DFT results

At the PBEsol level, TlAuAs2 [P4/mmm, tetragonal] shows a V/N of 22.2 Å³/atom.
At the PBE level, C16 Zr2Ni [I4/mcm] (-3% uniaxial strain along [100]) shows a V/N of 18.4 Å³/atom. When unstrained Zr2Ni (I4/mcm) is measured, the volume is 18.47 Å³/atom (diffraction).